Calculated properties

sodium iodide [Fm-3m] by revTPSS -> TO phonon wavenumber at the Brillouin zone centre 114 cm⁻¹ [observed: zone-centre TO phonon = 117 cm⁻¹ (infrared reflectivity oscillator fit)]
2H-SnS2 [P-3m1] by revPBE+D3 -> highest zone-center phonon frequency with LO-TO splitting 352 cm⁻¹
Hf2SnC MAX phase [P63/mmc] by r2SCAN+rVV10 -> bulk elastic modulus 152 GPa [observed: bulk modulus = 169 GPa (211 MAX phase, hexagonal, powder, 300 K, high-pressure energy-dispersive XRD in DAC)]
cobalt triantimonide [Im-3], at the r2SCAN geometry by CAM-B3LYP -> calculated bandgap 2.67 eV [observed: band gap = 0.03 eV (skutterudite, ultraviolet photoemission spectroscopy)]
half-Heusler yttrium platinum antimonide by HSE06 hybrid DFT -> calculated lowest direct bandgap 0.89 eV [observed: band gap = 0.16 eV (high-temperature resistivity)]
wurtzite CdSe [P63mc] by PBE0 (remark: the highest polar mode's) -> TO phonon wavenumber at the Brillouin zone centre 165 cm⁻¹ [observed: zone-centre TO phonon = 5.13 THz]
Tm2CdS4 thiospinel, at the r2SCAN geometry by DD-RSH-CAM (remark: 4f levels left out) -> calculated lowest direct bandgap 2.69 eV [observed: optical gap = 2.4 eV (spinel, approximate, optical absorption)]
Cs2CdGe3Se8 [P212121] by optB86b-vdW -> unit-cell edge length a 7.714 Å, unit cell dimension b 12.491 Å, unit cell dimension c 17.948 Å [observed: a = 7.705, b = 12.682, c = 17.821 Å (293 K, diffraction, on the paper's own axes)]
Ba2Cu3O4Cl2 [I4/mmm] by r2SCANh -> calculated bandgap 1.29 eV
Sr3Cr2O8 [R-3m] by revPBE+D3 -> ΔEf -2.48 eV atom⁻¹
Na2Ti2Sb2O [I4/mmm] by optB88-vdW -> volume 20.3 Å3/atom [observed: volume = 20.40 Å³/atom (diffraction)]
rock-salt gadolinium(III) nitride by r2SCAN meta-GGA -> site-resolved spin magnetic moment of Gd 6.90 μ_B [observed: GdN (Fm-3m): ordered moment = 7 μB (film, 79.4 nm, for Gd, SQUID saturation magnetisation)]